2H-TaS2, ultrathin sheet, 3L / PBE+D3(BJ) / work function φ 5.93 eV; vs measured: TaS2 (P63/mmc): work function 5.6 eV
monoclinic Sr8H8Br7Cl (C2/m), intermediate defect pair / r²SCAN / E_int of the pair (< 0 for attraction) -0.008 eV
monoclinic Pd3Ni3Ge2Si (Pm) / PBE / density of states N(E) averaged over approximately E_F ± 0.4 eV 0.305 states/eV per atom
hexagonal Si3As3N (P63/m) / r²SCAN / cell volume per atom 20.3 Å3/atom
β-Mn2V2O7 (C2/m) / r²SCAN (remark: not the ground state) / largest single-site spin moment (m_max) 3.952 μB; vs measured: Mn2V2O7 (alpha, triclinic, P-1): ordered moment 5.19 μB (single crystal, for Mn, 4 K, single-crystal neutron diffraction refinement)
W(110) surface, film 6.7 angstroms in thickness / PBEsol / work function φ 4.93 eV; vs measured: work function 5.25 eV ((110) face, clean surface before Cs exposure)
trigonal Sn2PtS4Se2 (P-3m1), P incorporated on the S sublattice (PS) (next to 3 Sn), substituted fraction x = 1/16 / rev-vdW-DF2 / substitution energy 1.65 eV
wolframite NiWO4 / PBE+U / largest single-site spin moment (m_max) 1.758 μB; vs measured: ordered moment 2.25 μB (for Ni, by neutron diffraction, on a single crystal)